First-principles data

Compound  Symmetry  System  lab value  Theory  Remark  Result
potassium copper vanadium nitride (KCuVN₂)  P4̄m2  -  -  DFT-PBEsol  -  energy of formation -0.4 eV per atom
Mn2PtZn  P4mm  -  -  MACE-MPA-0 (machine-learned potential)  not the ground state; doubtful: it relaxed to a cell whose proportions differ from the given one's by over 8%  elastic constant C44 101.6 GPa; Poisson's ratio (Hill average) 0.333; longitudinal speed of sound in a polycrystal 3.857 km/s; transverse speed of sound in a polycrystal 1.929 km/s; elastic Debye temperature 270.5 K
aluminum gallium arsenide (Al₂Ga₃As₅)  R3m  -  -  DFT-PBE  -  volume 24 Å³ per atom
BiSb₃SeTe₅  Cm  +2.4% (100) biaxial strain, out-of-plane dimension fixed  -  HSE06@PBE  doubtful: the step to a band edge, which was taken from another method's bands, may not hold here  calculated band gap 0.0 eV
W₃Mo intermetallic  P2/m  -  -  DFT-PBE  -  volume 16 Å³ per atom
L12 hafnium trialuminide  -  -  -  SCAN  doubtful  mean Fermi velocity 8.007 10⁵ m/s
B2 cesium chloride  -  -  volume = 34.84 Å³/atom (diffraction)  MACE-MPA-0 (machine-learned potential)  -  volume 37 Å³ per atom
AgLiTaNbO6  R3  -  -  DFT (r2SCAN)  -  calculated band gap 2.8 eV
Ni₅Zn₄Ga intermetallic  P4/m  -  -  DFT-PBE  -  volume 12 Å³ per atom
MnP-type nickel germanide  -  +1% equibiaxial strain in (001)  NiGe (Pnma): a = 5.4, b = 3.45, c = 5.85 Å (powder, X-ray diffraction, on the paper's own axes)  DFT-PBEsol  -  lattice constant a 5.351 Å; lattice constant b 3.494 Å; lattice constant c 5.653 Å; density 8.254 g/cm³; mean distance to the nearest neighbour 2.330 Å; shortest distance from Ge to its first shell of neighbours 2.330 Å
Fe₂O₃ (ferric oxide)  R3̄c  ε_[0001] = -3%, uniaxial  unstrained Fe2O3 (R-3c): volume = 10.06 Å³/atom (diffraction)  rigid-ion Morse (force field)  -  volume 9 Å³ per atom
TiSiO₄ (titanium orthosilicate)  I4̄  +1% (110) biaxial strain, out-of-plane dimension fixed  -  DFT-PBE  -  calculated band gap 3.9 eV
molybdenum chromium nitride (Mo₂CrN₃)  Cmc2₁  +1.2% equibiaxial strain in (001)  -  AM05  -  density of states within about 0.4 eV of the Fermi level 0.641 states/eV per atom
Lu3Sc5Te  P-62m  -  -  DFT-PBE  -  volume 26 Å³ per atom
LiZnPS₄ (lithium zinc thiophosphate)  I4̄  -4.5% equibiaxial strain in (001)  -  DFT-PBEsol  without LO-TO splitting  top optical phonon 541 cm⁻¹
Fe₅Co₂Pd₂Ni intermetallic  Amm2  -  -  EAM (force field)  doubtful: it relaxed to a cell whose proportions differ from the given one's by over 8%  volume 12 Å³ per atom